How well do first-principles methods describe C8H8B2F4 (P21/c)?

Volume. Experiment gives 10.03 Å³/atom (150 K, diffraction). Calculations give 9.27 Å³/atom with r2SCAN+rVV10.